Computed values

When orthorhombic ZrPd2Al [Immm] is calculated with DFT-r2SCAN (remark: doubtful: a reported test of magnetic order or of stability may not show what is said of it), the cell parameter a is 4.602 angstrom, the unit-cell parameter b is 4.454 angstrom and the c-axis length is 6.471 angstrom.

When tetragonal Sc2AgSi2 [P4/mbm] is calculated with DFT-r2SCAN, the cell parameter a is 6.663 angstrom, the c-axis length is 4.010 angstrom, the density is 4.737 g/cc and the mean nearest-neighbor separation is 2.571 angstrom.

When trigonal Al3NPAs [P3m1] (-0.5% biaxial strain in the (11-20) plane) is calculated with DFT-r2SCAN, the cell parameter a is 3.652 angstrom, the c-axis length is 9.033 angstrom, the density is 3.181 g/cc, the mean nearest-neighbor separation is 2.138 angstrom, the minimum distance from P to its nearest neighbors is 2.288 angstrom and the longest P bond length in the first coordination shell is 2.336 angstrom.

We ran DFT-r2SCAN on hexagonal ZrN [P-62m] and found that its cell parameter a is 5.474 angstrom, its c-axis length is 3.047 angstrom, its density is 6.628 g/cc, its mean nearest-neighbor separation is 2.218 angstrom, its minimum distance from Zr to its nearest neighbors is 2.197 angstrom and its longest Zr bond length in the first coordination shell is 2.261 angstrom. In experiments on ZrN (cubic, Fm-3m), the density is 7.3 g/cm³ (293 K).

We ran DFT-r2SCAN on Sc4Au3In [R-3m] (-2% biaxial strain in the (10-10) plane) and found that its cell parameter a is 4.897 angstrom, its c-axis length is 23.28 angstrom, its density is 9.326 g/cc, its mean nearest-neighbor separation is 2.854 angstrom, its minimum distance from Sc to its nearest neighbors is 2.776 angstrom and its longest Sc bond length in the first coordination shell is 3.673 angstrom.

When monoclinic Y3NiAg2 [C2/m] is calculated with DFT-r2SCAN, the cell parameter a is 8.670 angstrom, the unit-cell parameter b is 4.997 angstrom, the c-axis length is 6.172 angstrom, the density is 6.722 g/cc, the mean nearest-neighbor separation is 3.036 angstrom and the average distance between Ni and its 8 nearest neighbours is 3.045 angstrom.

We ran DFT-r2SCAN on Be2SnSiP4 [I-4] and found that its cell parameter a is 5.262 angstrom, its c-axis length is 10.54 angstrom, its density is 3.286 g/cc, its mean nearest-neighbor separation is 2.230 angstrom, its minimum distance from P to its nearest neighbors is 2.173 angstrom and its longest P bond length in the first coordination shell is 2.488 angstrom.

When Y2N [R-3m] is calculated with DFT-PBEsol, the cell parameter a is 3.471 angstrom, the c-axis length is 17.53 angstrom, the density is 5.226 g/cc and the mean nearest-neighbor separation is 2.400 angstrom.

We ran DFT-HSE06 on CdGa4P4Se [R3m] and found that its cell parameter a is 3.916 angstrom, its c-axis length is 49.21 angstrom, its density is 4.528 g/cc, its mean nearest-neighbor separation is 2.397 angstrom, its minimum distance from Ga to its nearest neighbors is 2.380 angstrom and its longest Ga bond length in the first coordination shell is 2.423 angstrom.

When tetragonal ZrGaAl2 [I4/mmm] (at 10 GPa) is calculated with DFT-r2SCAN, the cell parameter a is 3.819 angstrom, the c-axis length is 8.861 angstrom, the density is 5.524 g/cc, the mean nearest-neighbor separation is 2.700 angstrom, the minimum distance from Ga to its nearest neighbors is 2.700 angstrom and the longest Ga bond length in the first coordination shell is 2.925 angstrom.

When tetradymite-type Bi2Te2Se [R-3m] is calculated with r²SCAN+D3(BJ), the cell parameter a is 4.302 angstrom, the c-axis length is 30.83 angstrom, the density is 7.581 g/cc, the mean nearest-neighbor separation is 3.051 angstrom, the minimum distance from Te to its nearest neighbors is 3.040 angstrom and the longest Te bond length in the first coordination shell is 3.040 angstrom. As measured, it has a = 4.28, c = 29.86 Å and a density of 7.5 g/cm³ (kawazulite).

We ran DFT-HSE06 on monoclinic ZnWO4 [P2/c] (-2% uniaxial strain along [010]) and found that its cell parameter a is 4.724 angstrom, its unit-cell parameter b is 5.635 angstrom, its c-axis length is 4.936 angstrom, its density is 7.916 g/cc, its mean nearest-neighbor separation is 1.862 angstrom and its minimum distance from O to its nearest neighbors is 1.778 angstrom. Experiment gives ZnWO4 (P2/c) a = 4.693, b = 5.721, c = 4.928 Å (diffraction, on the paper's own axes). Experiment gives unstrained ZnWO4 (P2/c) a density of 7.87 g/cm³.

When monoclinic Sr2Sc3InO8 [Cm] (+2.25% biaxial strain in the (100) plane) is calculated with DFT-HSE06, the cell parameter a is 10.31 angstrom, the unit-cell parameter b is 3.271 angstrom, the c-axis length is 10.87 angstrom, the density is 5.010 g/cc, the mean nearest-neighbor separation is 2.171 angstrom and the minimum distance from O to its nearest neighbors is 2.056 angstrom.

We ran DFT-r2SCAN on tetragonal LaScRu [P4/nmm] and found that its cell parameter a is 4.677 angstrom, its c-axis length is 6.423 angstrom, its density is 6.735 g/cc and its mean nearest-neighbor separation is 2.549 angstrom.

When Ba2RuInO6 [Fm-3m] is calculated with DFT-r2SCAN (remark: not the ground state), the cell parameter a is 8.216 angstrom, the density is 7.025 g/cc and the mean nearest-neighbor separation is 2.168 angstrom.

We ran DFT-r2SCAN on orthorhombic PtSiS [Pca2_1] (at 5 GPa) and found that its cell parameter a is 5.743 angstrom, its unit-cell parameter b is 5.824 angstrom, its c-axis length is 5.691 angstrom, its density is 8.906 g/cc, its mean nearest-neighbor separation is 2.253 angstrom and its minimum distance from S to its nearest neighbors is 2.201 angstrom.